Computed values

Task: estimate the GGA-PBEsol result for Hg4Sb [R-3m].
Answer: average volume per atom 24.1 Å³ per atom

Q: What does GGA-PBEsol give for La2Sc2SnSi [I4mm] (+0.5% biaxial strain in the (001) plane)?
A: The average volume per atom is 26.5 Å³ per atom.

Q: What does GGA-PBE give for ordered Cd0.2Zn0.8S0.2Se0.8 [R3m]?
A: The Debye temperature from elastic constants is 234.1 K.

Task: estimate the GGA-PBE result for ordered Sc0.5In0.5N [Pmm2] (under biaxial strain of -0.75% in the (001) plane).
Answer: calculated minimum direct energy gap 1.396 eV

Q: What does GGA-PBE give for LaBiGa2O6 [I-42m]?
A: The calculated E_gap is 2.46 eV.

Q: What does GGA-PBEsol give for tetragonal Sr2MgMoO6?
A: The ε(0) is 24.2.

Q: What does GGA-PBEsol give for HfTa2Mo3C6 [Pm] (applied [001]–[010] shear of +1.8%)?
A: The average distance from each atom to its closest neighbor is 2.158 Å, the smallest first-neighbour distance of tantalum is 2.161 Å and the longest Ta bond length in the first coordination shell is 2.240 Å.

Task: estimate the LDA result for AgAuHgSiSe4 [I-4] (remark: doubtful).
Answer: crystal density 7.220 g cm⁻³

Task: estimate the GGA-PBEsol result for ordered Hf0.5Zr0.5O2 [P-4m2] (uniaxial strain ε = -1.6% along [001]).
Answer: calculated minimum direct energy gap 4.194 eV

When unstrained Ba2YNbO6 (Fm-3m) is measured, the band gap is 3.8 eV (powder, diffuse reflectance).
Task: estimate the HSE06@PBE result for double perovskite Ba2YNbO6 (ε = +1.5% along [111], all other strain components zero).
Answer: calculated E_gap 4.76 eV

Task: estimate the rev-vdW-DF2 result for Ca3SnI8 [P3m1] (under biaxial strain of +0.5% in the (0001) plane).
Answer: average volume per atom 40.5 Å³ per atom

Task: estimate the PET-MAD-S 1.6 (machine-learned potential) result for ordered Ge0.5Si2.5N4 [Pm] (uniaxial strain ε = +1.5% along [010]).
Answer: average volume per atom 10.8 Å³ per atom